Simulation summary

[RPBE//rev-vdW-DF2] molybdenum pentafluoride (C2/m) (remark: not checked against measurements; has imaginary modes; open d shells are described poorly without a U): enthalpy of formation = -2.40 eV per atom [experiment: formation enthalpy = -1387 kJ/mol (alkaline hydrolysis calorimetry)]